DFT results

Formula & Space group & Case & Theory & Remark & Result & experimental value \\
\hline
C10H14O4Pt & P-1, #2 & at 1.5 GPa & rVV10 & - & effective mass of electrons 2.60 mₑ & - \\
CrPt2 & Immm, #71 & on the lattice of NbPt2 & DFT-LDA & - & net magnetization 0.30 μ_B/atom & - \\
Mn8VW3 & P3m1, #156 & +2.4% biaxial strain in the (0001) plane & DFT (r2SCAN) & - & mean density of states in a window of roughly ±0.4 eV centred on EF 1.318 states/eV per atom; strain energy 20.56 meV/atom; average of the two in-plane principal stresses (tension taken as positive) 11.32 GPa & - \\
C5H12O4 & I-4 & at 2 GPa & SevenNet-l3i5+D3(BJ) (machine-learned potential) & - & volume per atom 6.7 Å³ per atom & C5H12O4 (I-4) at ambient pressure: volume = 7.49 Å³/atom (15 K, diffraction) \\
C3N6ScY & Cm, #8 & - & BLYP & - & ΔHf -0.82 eV per atom & - \\
NbO8SiSrV & P3, #143 & - & DFT (r2SCAN) & doubtful & orientationally averaged effective hole mass (harmonic average) 2.128 mₑ & - \\
BaFLuTe2 & P4/mmm, #123 & - & DFT (PBEsol) & - & ΔHf -2.19 eV per atom & - \\
CdSnSe & R3m & - & hybrid DFT (HSE06) & - & theoretical energy band gap 0.00 eV & - \\
Be4HgTe5 & I-4m2, #119 & - & DFT (r2SCAN) & - & lowest photon energy hν with α ≥ 10 μm⁻¹ 2.291 eV; reflectivity at 589 nm 29.87 %; index of refraction at 589 nm 3.404; Im(ñ) at 589 nm 0.144; index of refraction at 193 nm 1.740; Im(ñ) at 193 nm 2.860 & - \\
CrMoV2 & P4/mmm, #123 & - & hybrid DFT (HSE06) & - & ΔHf 0.19 eV per atom & - \\
HgMg3S2Se2 & R3m, #160 & - & DFT-LDA & doubtful: it includes the strain energy of another functional's geometry & ΔHf -1.09 eV per atom & - \\
CuH3K & I4/mmm, #139 & - & vdW-DF2 & - & theoretical energy band gap 1.20 eV & - \\
Au2MnPd9 & P4/mmm, #123 & - & DFT (PBEsol) & - & mean density of states in a window of roughly ±0.4 eV centred on EF 1.125 states/eV per atom; spin polarization around the Fermi energy 4.90 %; largest on-site spin moment 3.838 μ_B; MAE (positive for easy axis) 0.016 meV/atom; magnetocrystalline anisotropy energy density (positive for an easy axis) 0.176 MJ/m³; orbital part of the moment on the most strongly magnetic element 0.008 μ_B & - \\
V2O5 (divanadium pentoxide) & Pbam, #55 & - & DFT (r2SCAN) & - & volume per atom 13.6 Å³ per atom & V2O5 (Pmmn): volume = 12.80 Å³/atom (292 K, diffraction) \\
AuS2Sb & Pnma, #62 & - & GW (G0W0 from PBE) & - & theoretical smallest valence-to-conduction band gap at the same k-point 1.120 eV; median optical transition energy E_med 3.575 eV & - \\
CSe2 (carbon diselenide) & P42/mnm, #136 & at 0.5 GPa & r2SCANh & - & theoretical smallest valence-to-conduction band gap at the same k-point 2.836 eV & - \\
CoFeNi4Pt2 & P-4m2, #115 & - & DFT (r2SCAN) & - & density 12.66 g/cm^3; average nearest-neighbour interatomic distance 2.560 angstrom; unit-cell parameter a 3.677 angstrom; c-axis length 14.36 angstrom; mean distance d_avg of the 12 nearest atoms from the Co site 2.572 angstrom & - \\
Na2CrO4 (sodium chromate(VI)) & R-3, #148 & +1% biaxial strain in the (0001) plane, other dimensions held & hybrid DFT (HSE06) & - & theoretical energy band gap 4.41 eV & - \\
AuCdSn & F-43m, #216 & - & DFT (PBEsol) & - & volume per atom 22.9 Å³ per atom & - \\
AgCu4Pt2 & R3m, #160 & - & SevenNet-0 (machine-learned potential) & - & shear modulus (VRH average) 41.93 GPa; VRH-averaged elastic modulus E 115.6 GPa; elastic constant C11 261.2 GPa; elastic constant C12 154.3 GPa; elastic constant C13 102.5 GPa; elastic constant C33 209.9 GPa & - \\
Mo4ScW & C2/m, #12 & - & PET-OMat-S (machine-learned potential) & - & volume per atom 16.4 Å³ per atom & - \\
C7H7ClO4 & P-1, #2 & at 1 GPa & rVV10 & without LO-TO splitting & highest Γ-point phonon frequency 3432 cm^-1 & - \\
chloranil (C6Cl4O2) & - & +0.75% biaxial strain in the (001) plane & DSH & - & theoretical smallest valence-to-conduction band gap at the same k-point 4.451 eV & - \\
Ag9Au2Mn & P4/mmm, #123 & - & DFT (PBEsol) & - & ΔHf 0.04 eV per atom & - \\